Calculated properties

crystal  symmetry  system  method  remark  result  measured
TiV6Ge  Pm-3  (210) surface  DFT (r2SCAN)  -  WF 3.8 eV  -
L21 GaNbCo2  -  -  DFT (r2SCAN)  -  mean atomic volume 13 Å³ per atom  volume 13.17 Å³/atom (diffraction)
CdZn2Te3  Imm2  temperature: 300  Boltzmann equation in r2SCAN  -  Tr(κ_L)/3 (r2SCAN, T = 300 K) 6.96 W/m·K; minimum over directions of the lattice thermal conductivity κ_l at 300 K from r2SCAN Boltzmann transport 6.60 W/m·K; highest-to-lowest directional ratio of lattice thermal conductivity κ_l at 300 K obtained by solving the BTE with r2SCAN force constants 1.13; mode-averaged phonon linewidth normalized by frequency at 300 K with the r2SCAN meta-GGA 1.2 %; relative coherence contribution to the lattice thermal conductivity at 300 K (BTE, r2SCAN) 1.06 %  -
FeTlBr3  Pnma, No. 62  -  r2SCAN+rVV10  -  maximum local moment m_max 3.51 μ_B; μ_0M_s 0.00 T; energy of the lowest non-ferromagnetic order relative to the ferromagnetic state -4 meV per magnetic atom  -
SbI3Br2Cl6  P-1, No. 2  -  optB86b-vdW  -  calculated density 3.71 g/cm³; decomposition energy ΔE_d (compound minus competing phases) 16 meV per atom  -
filled skutterudite Fe4SrSb12  -  spin polarization neglected  DFT (r2SCAN)  -  calculated E_g 0.0 eV  Fe4SrSb12 (filled skutterudite, Im-3): band gap 0 eV (a metal, no gap)
BaCu9Ge4  I4/mcm  -  r2SCAN, for the best-conducting or the mean polarisation  above a zero of ε1 at 0.47 eV that is too damped to count  lowest plasmon excitation energy (polarization-averaged or polarized along the best-conducting direction) 14.85 eV  -
SnCdCs2Te4  I-42m, No. 121  -  Boltzmann equation in r2SCAN  -  relative coherence contribution to the lattice thermal conductivity at 300 K (BTE, r2SCAN) 8.92 %; r2SCAN anisotropy ratio (max/min) of the lattice thermal conductivity κ_L at 300 K 2.49; smallest principal value of the lattice thermal conductivity tensor at 300 K calculated with the r²SCAN functional 0.50 W/m·K; mode-averaged phonon linewidth normalized by frequency at 300 K with the r2SCAN meta-GGA 3.0 %; directionally averaged lattice thermal conductivity κ_L at 300 K from the r2SCAN phonon BTE 0.74 W/m·K  -
Gd2Te3 (001) surface  Pnma, No. 62  -  DFT (r2SCAN)  -  surface formation energy 0.5 J/m²  -
In12CuLi6  R-3, No. 148  -  r2SCAN+rVV10  -  E_p,mid/E_p,max of the three principal plasma energies 0.92; solar absorption efficiency of a flat surface 18 %; visible light transmittance of a film 10 nm thick 17 %; −ε_1/ε_2 at 1064 nm 0.78; optical reflectivity at a wavelength of 1064 nm 82 %; difference in %R between polarizations (λ = 1064 nm) 1 points  -
Al2Zn15Sc2  R-3m, No. 166  -  DFT (r2SCAN)  -  λ × mean-squared phonon energy from r2SCAN (SOC correction included, if any) 92 meV²; r2SCAN logarithmically averaged phonon energy ħω_log, with the spin-orbit coupling correction if any 14.8 meV  -
SnRhY  P-62m, No. 189  -  DFT (r2SCAN)  -  calculated E_g 0.0 eV  -
Mn3LiCl8  C2/m, No. 12  -  hybrid DFT (HSE06)  -  calculated smallest direct gap 0.91 eV  -
UThC2  R-3m, No. 166  -  DFT (r2SCAN)  -  calculated density 12.15 g/cm³; decomposition energy ΔE_d (compound minus competing phases) -17 meV per atom; E_coh 7.02 eV atom⁻¹; density of states at the Fermi level 0.46 per eV per atom  -
AgCuHgGeSe4  I-4  -  r2SCAN+rVV10  only rough, in a semimetal  E_p,mid/E_p,max of the three principal plasma energies 1  -
HgMg2O3  P-3m1, No. 164  -  hybrid DFT (HSE06)  -  calculated E_g 2.0 eV  -
AlYN2  Pmc21, No. 26  -  Boltzmann equation in the hybrid HSE06  -  coherence fraction κ_C/κ_L at 300 K (HSE06, BTE) 1.00 %; lattice thermal conductivity anisotropy ratio κ_max/κ_min at 300 K (BTE, HSE06) 2.56; κ_L along the lowest-κ direction at 300 K (HSE06, BTE) 12.24 W/m·K; mean relative phonon linewidth at 300 K (BTE, HSE06) 1.00 %; κ_l,avg (HSE06, T = 300 K) 22.1 W/m·K  -
SiS2  P21/c, No. 14  -  r2SCAN+D4  -  calculated density 2.21 g/cm³; decomposition energy ΔE_d (compound minus competing phases) -457 meV per atom  SiS2 (orthorhombic, Ibam): density 2.02 g/cm³
InAsO3  R3m  -  r2SCAN+rVV10  -  incompressibility 92 GPa  -
rock-salt ScBi  Fm-3m  -  the Boltzmann equation for a metal (on r2SCAN's electron-phonon coupling, with PBEsol's spin-orbit correction)  -  r2SCAN electron mean free path at 300 K, including any spin-orbit correction 21.1 nm; ρ_ph(300 K) 24.52 μΩ·cm; electron Drude lifetime τ_D at T = 300 K from r2SCAN, with spin–orbit correction if any 34.5 fs; r2SCAN electrical resistivity anisotropy ratio (max/min, including any SOC correction) 1.00; phonon-limited resistivity at 300 K along the most conductive direction (r2SCAN, with any spin-orbit correction) 24.52 μΩ·cm  -
Ge3Ir2Te3  R-3  -  DFT (r2SCAN)  -  shear modulus μ 70 GPa; elastic modulus 172 GPa  -
CdGeP2 chalcopyrite  -  -  hybrid DFT (HSE06)  -  calculated smallest direct gap 1.68 eV; calculated E_g^SOC 1.67 eV; calculated density 4.56 g/cm³; decomposition energy ΔE_d (compound minus competing phases) -13 meV per atom  band gap 1.8 eV (chalcopyrite, 298 K), density 4.48 g/cm³ (chalcopyrite)
Al2(CN2)C  P-4m2  temperature: 300  DFT (r2SCAN)  -  r2SCAN BTE lattice thermal conductivity along c at 300 K 35.67 W/m·K  -
NiScB2  Pnma, No. 62  -  DFT (r2SCAN)  -  incompressibility 194 GPa  -
Cd2Tl3Na2Te5  C2/m, No. 12  -  r2SCAN+rVV10  -  incompressibility 24 GPa  -
Mg3GeN3  R-3  -  Boltzmann equation in r2SCAN  -  relative coherence contribution to the lattice thermal conductivity at 300 K (BTE, r2SCAN) 10.64 %; highest-to-lowest directional ratio of lattice thermal conductivity κ_l at 300 K obtained by solving the BTE with r2SCAN force constants 1.17; minimum over directions of the lattice thermal conductivity κ_l at 300 K from r2SCAN Boltzmann transport 5.01 W/m·K; mean relative phonon linewidth at 300 K (BTE, r2SCAN) 3.13 %; Tr(κ_L)/3 (r2SCAN, T = 300 K) 5.59 W/m·K  -
Al9Cu4Sc11 (021) surface  Cmmm, No. 65  -  DFT (r2SCAN)  -  surface formation energy 1.6 J/m²  -
YCrO3  Pnma  -  r2SCAN+U  -  r2SCAN+U BTE phonon MFP at 50% thermal conductivity accumulation at 300 K 62.5 nm; r2SCAN+U BTE 4ph share of heat-carrying phonon scattering at T = 300 K 5.9 %  -
WGeAs  C2/m, No. 12  -  DFT (r2SCAN)  -  incompressibility 160 GPa  -
Y3C5  P4/mmm, No. 123  -  DFT (r2SCAN)  -  calculated density 4.53 g/cm³; decomposition energy ΔE_d (compound minus competing phases) 93 meV per atom; E_coh 6.67 eV atom⁻¹; density of states at the Fermi level 0.19 per eV per atom  -
Sr2Nb2O7  Cmc21  -  hybrid DFT (HSE06)  -  magnetization M 0.0 Bohr magnetons per atom  -
Sn2Ba3O7  I4/mmm, No. 139  -  MPB, on r2SCAN with the gap of HSE06  -  minimum wavelength for anomalous GVD in a waveguide 655 nm  -